We ran r²SCAN on S3TaTl (No. 62) and found that its lattice parameter a is 9.335 angstrom, its lattice constant b is 3.520 angstrom, its cell length c is 14.46 angstrom, its density is 6.732 g/cc and its average nearest-neighbor distance is 2.511 angstrom. When it is measured, a = 9.228, b = 3.503, c = 14.209 Å (diffraction, on the paper's own axes).
We ran r²SCAN on CHfMoN (No. 174) (at 12 GPa) and found that its lattice parameter a is 5.218 angstrom, its cell length c is 5.798 angstrom, its density is 10.95 g/cc, its average nearest-neighbor distance is 2.075 angstrom, its distance from nitrogen to the closest atom in its first coordination shell is 2.093 angstrom and its maximum first-shell N–neighbour separation r_max is 2.180 angstrom.
We ran GGA-PBEsol on HfTi3Si4 (Pm) (-1% biaxial strain in the (001) plane) and found that its lattice parameter a is 4.984 angstrom, its lattice constant b is 3.617 angstrom, its cell length c is 6.621 angstrom, its density is 6.043 g/cc, its average nearest-neighbor distance is 2.477 angstrom and its distance from titanium to the closest atom in its first coordination shell is 2.534 angstrom.
We ran LDA on B2CoFe3 (No. 42) (-0.8% biaxial strain in the (010) plane) and found that its lattice parameter a is 4.056 angstrom, its lattice constant b is 6.961 angstrom, its cell length c is 6.945 angstrom, its density is 8.405 g/cc, its average nearest-neighbor distance is 2.076 angstrom and its distance from boron to the closest atom in its first coordination shell is 2.028 angstrom.
When RbK2CrF6 (Fm-3m) is calculated with PBE+U, the lattice parameter a is 9.134 angstrom.
When orthorhombic ZnGeN2 (Pna21) (+3% biaxial strain in the (001) plane) is calculated with GGA-PBEsol, the lattice parameter a is 5.607 angstrom, the lattice constant b is 6.601 angstrom, the cell length c is 5.109 angstrom, the density is 5.832 g/cc, the average nearest-neighbor distance is 1.923 angstrom and the distance from germanium to the closest atom in its first coordination shell is 1.875 angstrom. In experiments on ZnGeN2 (Pna21), a = 5.467, b = 6.446, c = 5.191 Å (powder XRD, on the paper's own axes).
We ran GGA-PBE on In4Ga2P5As (Pm) (-2% biaxial strain in the (100) plane) and found that its lattice parameter a is 5.961 angstrom, its lattice constant b is 4.042 angstrom, its cell length c is 12.17 angstrom, its density is 4.693 g/cc, its average nearest-neighbor distance is 2.465 angstrom and its distance from indium to the closest atom in its first coordination shell is 2.538 angstrom.
We ran LDA on L10 FePt (No. 123) (-1% biaxial strain in the (001) plane) and found that its lattice parameter a is 2.633 angstrom, its cell length c is 3.728 angstrom, its density is 16.12 g/cc, its average nearest-neighbor distance is 2.633 angstrom, its distance from iron to the closest atom in its first coordination shell is 2.633 angstrom and its maximum first-shell Fe–neighbour separation r_max is 2.635 angstrom. Experimentally, unstrained FePt (ordered FePt, P4/mmm) has a = 2.719, c = 3.722 Å (small tetragonal cell). Experimentally, unstrained FePt (tetraferroplatinum, tetragonal, P4/mmm) has a density of 15.16 g/cm³.